According to DFT-HSE06, indium monotelluride (space group R3m) has a calculated smallest direct band-gap energy E<sub>g</sub>,dir of 1.10 eV. Experiment gives InTe (tetragonal TlSe-type, I4/mcm) a band gap of 0.4 eV (77 K, scanning tunnelling spectroscopy).

At the DFT-HSE06 level, AgSn3SbTe5 (space group R3m) shows a calculated smallest direct band-gap energy E<sub>g</sub>,dir of 0.35 eV.

At the DFT-HSE06 level, K<sub>2</sub>MnTe<sub>2</sub> (space group Ibam) shows a calculated smallest direct band-gap energy E<sub>g</sub>,dir of 3.42 eV.

At the DFT-r2SCAN level, KAsF6 (space group F-43m) shows a calculated smallest direct band-gap energy E<sub>g</sub>,dir of 6.76 eV.

At the DFT-r2SCAN level, barium metatantalate (space group Pbam) shows a calculated smallest direct band-gap energy E<sub>g</sub>,dir of 4.08 eV. In the lab, BaTa2O6 (tetragonal, P4/mbm) shows a band gap of 3.8 eV.

According to DFT-HSE06, LiBeSb (space group F-43m) has a calculated smallest direct band-gap energy E<sub>g</sub>,dir of 2.61 eV, a density of 4.56 g/cm³ and a formation energy ΔE<sub>cp</sub> relative to the most competing phases of -25 meV/atom.

At the DFT-HSE06 level, K3NbS4 (space group I-43m) shows a calculated smallest direct band-gap energy E<sub>g</sub>,dir of 3.12 eV.

At the DFT-HSE06 level, GaSn<sub>2</sub>Br<sub>5</sub> (space group Pbcn) shows a calculated smallest direct band-gap energy E<sub>g</sub>,dir of 3.13 eV.